[r²SCAN] Cs4F3Br (Pmmm, #47): cell volume per atom = 33.3 Å³/atom
[r²SCAN] V4ZnAlC2 (P-6m2): cell volume per atom = 11.8 Å³/atom
[r²SCAN] Ca3FeO4 (Pm-3m, #221): cell volume per atom = 12.7 Å³/atom
[optB88-vdW] CsRbSr2Sb2 (P4mm): cell volume per atom = 47.3 Å³/atom
[r²SCAN] CdHg2Te3 (Cc, #9): cell volume per atom = 35.4 Å³/atom
[PBEsol] CoPt2 (I4/mmm, #139): cell volume per atom = 13.7 Å³/atom
[rVV10] SnPtS3Se (Cm, #8): cell volume per atom = 22.4 Å³/atom
[r²SCAN] Sc2IrCo (Fm-3m): cell volume per atom = 16.2 Å³/atom
[r²SCAN+D3(BJ)-ATM] IrBiSe (P213): cell volume per atom = 21.1 Å³/atom
[PET-MAD-S 1.6 (machine-learned potential)] BaRa3F8 (Pm-3m, #221): cell volume per atom = 21.8 Å³/atom
[rev-vdW-DF2] Janus SnSSe: cell volume per atom = 24.6 Å³/atom
[AM05] Cs2WBr6 (Fm-3m, #225): cell volume per atom = 34.6 Å³/atom [experimental value: volume 34.34 Å³/atom (diffraction)]
[MACE-MPA-0 (machine-learned potential)] SrIrO4 (C2/c, #15): cell volume per atom = 15.4 Å³/atom
[PBEsol] Hf3ZrO2 (Imma): cell volume per atom = 15.2 Å³/atom
[HSE06] CdSbO2Cl (P21/m): cell volume per atom = 18.3 Å³/atom
[PBEsol] Fe2Rh2Pt5 (Fmmm): cell volume per atom = 14.0 Å³/atom
[PET-OMAD-S (machine-learned potential)] CuIn2Sn2 (C2/c): cell volume per atom = 22.9 Å³/atom
[r²SCAN] MoRuNi (P21/m): cell volume per atom = 13.2 Å³/atom
[r²SCAN] Hf4SiC2 (Cmcm, #63): cell volume per atom = 15.4 Å³/atom
[PBEsol] RbCr5S8 (C2/m): cell volume per atom = 18.1 Å³/atom [experimental value: volume 18.40 Å³/atom (diffraction)]
[MEAM (force field)] Mn (P6/mmm, #191): cell volume per atom = 12.6 Å³/atom [experimental value: Mn (I-43m): volume 12.20 Å³/atom (diffraction)]
[PBEsol] TiWN (I41md, #109): cell volume per atom = 11.7 Å³/atom
[SevenNet-l3i5 (machine-learned potential)] Ir2Al8Ge (C2/m, #12): cell volume per atom = 15.9 Å³/atom
[HSE06] Nb3GaN (Cmcm, #63): cell volume per atom = 14.3 Å³/atom